DFT results

| compound | space group | system | measured | method | remark | result |
|---|---|---|---|---|---|---|
| ScHf6N | C2/c | (11-2) surface | - | r2SCAN | - | surface energy 2.12 J/m² |
| Mn8Si2B3 | Pmmn | (011) surface | - | r2SCAN | - | work function Φ 4.59 eV |
| Mg-Ni-Rh compound Mg₄NiRh | P6₂22, No. 180 | (202̄3) surface plane, no spin | - | r2SCAN+rVV10 | - | surface energy 1.34 J/m² |
| full-Heusler MgPd₂Sb | - | (210) surface plane | - | r2SCAN+rVV10 | - | surface energy 1.18 J/m² |
| ZrNb₃C₄ (zirconium niobium carbide) | R3̄m, No. 166 | (011̄8) surface plane | - | BEEF-vdW, on RPBE's structures | - | energy of adsorption E_ad of oxygen at the BEEF-vdW level -0.238 eV |
| ZrPt2In7 | I4/mmm | neutral In vacancy | - | r2SCAN | - | vacancy-induced change in total magnetic moment 0.00 Bohr magnetons |
| Ti36In18ON17 | P-3m1 | no spin | - | r2SCAN | - | formation energy per atom -1.22 eV per atom |
| CuNb4Te2Se6 | C2/m | - | - | r2SCAN+rVV10 | the magnetic order is undecided | maximum local magnetic moment 0.21 Bohr magnetons; J_s 0.00 T; magnitude of the spin polarisation of the Fermi-level density of states 0.00 %; energy advantage of parallel spin alignment over the best alternative arrangement -4 meV per magnetic atom |
| columbite magnesium niobate | - | start: r²SCAN | optical gap = 4.2 eV (single crystal, 15 K, optical absorption edge) | GW (G0W0@r2SCAN) | - | calculated E_gap 5.69 eV |
| Ba₂PbSb₂O₈ | R3̄m, No. 166 | - | - | r2SCAN | - | G 26 GPa; elastic modulus (E) 70 GPa |
| Zn₁₅SiO₁₆ | Cm, No. 8 | - | - | B3LYP | - | net spin moment 0.00 μB/atom |
| δ-niobium mononitride | - | - | density = 8.4 g/cm³ (NaCl type), cohesive energy = 7.49 eV per atom (NaCl type) | r2SCAN | - | mass per unit volume 8.27 g/cm3; energy above the lowest-energy combination of other phases 230 meV atom⁻¹; E_coh per atom 6.70 eV per atom; total DOS at the Fermi energy 0.43 per eV per atom |
| Yb₃Al₅O₁₂ (YbAG) | Ia3̄d, No. 230 | - | volume = 10.61 Å³/atom (293 K, diffraction) | HSE06+D3 | - | volume per atom 10.3 Å³ per atom |
| LiVSiO4 | Pnma | - | - | r2SCAN+U | - | volume per atom 9.9 Å³ per atom |
| ScHf₁₅N₈ (scandium hafnium nitride) | Imm2, No. 44 | isolated Sc impurity | - | r2SCAN | - | solution energy E_sol of the solute -0.12 eV; dopant solution energy at the solubility limit 0.56 eV; dopant relaxation volume 0.1 Å3; binding energy E_bind between a dopant atom and a vacancy -0.16 eV |
| Zr2PI2 | P-3m1 | - | - | r2SCAN+D4 | - | formation energy per atom -1.35 eV per atom |
| ErCu4Au | F-43m | - | - | r2SCAN | - | mass per unit volume 11.86 g/cm3; energy above the lowest-energy combination of other phases -31 meV atom⁻¹; total DOS at the Fermi energy 0.54 per eV per atom |
| Sr-Ni-Cu compound Sr₂Ni₅Cu₁₂ | R3̄m, No. 166 | - | - | r2SCAN | - | volume per atom 13.6 Å³ per atom |
| Ti-Ta-Mo compound Ti₂Ta₃Mo₄ | I4/mmm, No. 139 | (101) surface plane | - | LDA | - | work function Φ 4.14 eV |
| CuAlTeS | Cc | - | - | r2SCAN+rVV10 | - | formation energy per atom -0.64 eV per atom |
| ZrNCl | R-3m | - | band gap = 2.5 eV | an optimally tuned hybrid with spin-orbit coupling | - | calculated E_gap 2.91 eV |
| Sc2CO | R-3m | - | - | r2SCAN | - | net spin moment 0.00 μB/atom |
| CaB₂C₂ | I4/mcm, No. 140 | - | - | r2SCAN | - | energy separation to the next conduction band at the CBM 3.29 eV; minimum splitting between the top two valence bands near the VBM 0.73 eV; smallest principal effective mass of holes 0.45 m0; maximum eigenvalue of the hole effective-mass tensor 0.85 m0; abs(E_v↑ − E_v↓) 0.00 eV; separation ΔE between the top valence band and the next lower band at the hole band edge 1.04 eV |
| TiV₂O₄ (titanium vanadium oxide) | Fd3̄m, No. 227 | neutral Va_V defect, V-rich | - | r2SCAN+U | - | formation enthalpy 1.54 eV |